We ran r2SCAN on Te2SeSO8 (Cm) (-1.6% uniaxial strain along [100]) and found that its electron effective mass is 0.56 m_e.

When Ga2Co5Fe (I4/mmm) is calculated with MS-PBEl, the magnetization M is 1.29 μB per atom.

When GaAlAu2Ti2 (P-4m2) is calculated with PBEsol, the hole effective mass (harmonic mean over directions) is 1.558 m_e, the isotropic shear modulus μ (Hill approximation) is 54.21 GPa, the Young's modulus E in the Hill approximation is 143.0 GPa, the C11 is 214.9 GPa and the C12 is 71.73 GPa.

When Ca2MoO5 (I4mm) is calculated with r2SCAN, the formation energy from the elements is -2.65 eV/atom.

When Hg3Zn3Se5Te (P3m1) is calculated with PBEsol, the frequency of the lowest Γ-point optical mode (negative values denote imaginary frequencies) is 16.73 cm⁻¹.

When Ge4RuP4 (P1) (-2.25% uniaxial strain along [100], other dimensions held) is calculated with MACE-MPA-0+D3(BJ) (machine-learned potential), the strain-induced change in total energy is 4.578 meV per atom and the uniaxial stress (tension positive) is -3.708 GPa.

When cubic perovskite NbBaO3 (ε_biax = -0.5% in the (111) plane) is calculated with SCAN+rVV10, the V/N is 13.6 Å³ per atom. In the lab, unstrained NbBaO3 (Pm-3m) shows a volume of 13.18 Å³/atom (diffraction).

When IrCo2Ni2Al5 (R3m) is calculated with PET-OMat-S (machine-learned potential), the bulk modulus B is 170 GPa.

We ran PBEsol on Co2Ru3Si5 (R-3m) and found that its magnetization M is 0.17 μB per atom.

We ran r2SCAN on Ba4SiCl4 (C2/m) and found that its theoretical direct band gap is 0.448 eV.

When IrMnO4 (P2/m) (ε_biax = +2% in the (100) plane) is calculated with rVV10, the magnetization M is 0.36 μB per atom.

We ran PBEsol on AlGaRh2Fe2Ti2 (P-4m2) (+6.75% shear, axes [100] and [001]) and found that its strain-induced change in total energy is 22.04 meV per atom and its shear stress τ is 8.160 GPa.

When MgBa5 (P4/mmm) is calculated with PET-OMat-S (machine-learned potential), the Debye temperature derived from elastic moduli is 112.6 K.

When V2OH2F2 (C2/c) (+1.2% shear strain between [010] and [001]) is calculated with r²SCAN+rVV10 (remark: doubtful), the hole effective mass (harmonic mean over directions) is 3.785 m_e.

When CoVTa (P4/nbm) is calculated with MACE-MPA-0 (machine-learned potential), the isotropic shear modulus μ (Hill approximation) is 52.84 GPa, the Young's modulus E in the Hill approximation is 145.4 GPa, the C11 is 278.5 GPa, the C12 is 190.6 GPa, the C13 is 135.8 GPa and the C33 is 279.9 GPa.

We ran MS-PBEl on Y2Mn2CSi2 (C2/m) (no spin) (remark: doubtful: it includes the strain energy of another functional's geometry) and found that its total energy relative to the ferromagnetically initialized calculation is 87.77 meV per Mn atom.

We ran HSE06 on MoSr2O5 (I4mm) (lattice fixed to that of Ba2MoO5) and found that its average distance from each atom to its closest neighbor is 1.989 Å and its avg. NN distance at the Sr site (4 neighbors) is 2.471 Å.

When Cu2Co5Ru (Immm) (+3% shear, axes [001] and [100]) is calculated with LDA (VWN), the mean density of states in a window of roughly ±0.2 eV centred on E_F is 1.402 states/eV per atom, the spin polarisation of the electronic states near the Fermi level is -44.24 % and the maximum atom-resolved spin moment is 1.502 μB.

When MoTa5Si8 (Amm2) is calculated with PET-OMAD-S (machine-learned potential), the V/N is 14.8 Å³ per atom.

When CaInBr3 (R3m) (on the lattice of CaInCl3) is calculated with PET-OMAD-S (machine-learned potential), the C44 is 21.57 GPa, the Poisson's ratio ν_H in the Hill approximation is 0.401, the longitudinal acoustic velocity (polycrystalline average) is 3.273 km s⁻¹, the polycrystalline transverse sound velocity is 1.332 km s⁻¹ and the Debye temperature derived from elastic moduli is 143.3 K.

We ran r2SCAN on Bi4In2Ba3 (C2/m) (+1.5% uniaxial strain parallel to [001]) and found that its maximum first-shell bond length around indium is 3.096 Å and its mean transverse normal strain is -0.454 %.

When PdFeLa2Ge4 (Amm2) (antiferromagnetic order between adjacent (100) planes) is calculated with SOGGA (remark: doubtful: it includes the strain energy of another functional's geometry), the total energy with respect to the ferromagnetically initialised solution is -52.37 meV per Fe atom.

When CrNbHfN3 (C2) is calculated with HSE06, the magnetization M is 0.42 μB per atom.

We ran rVV10 on Te4As3PS2 (Cm) and found that its hole effective mass (harmonic mean over directions) is 0.253 m_e.